DFT results

As measured, AlAs (zinc blende, F-43m) has a highest zone-centre phonon of 363 cm⁻¹ (Raman). Calculations on wurtzite aluminium arsenide with PBEsol (remark: without LO-TO splitting) yield a top optical phonon of 357 cm⁻¹. Calculations on GaAlP$_{2}$ (P3m1) with r2SCAN (remark: without LO-TO splitting) yield a top optical phonon of 441 cm⁻¹.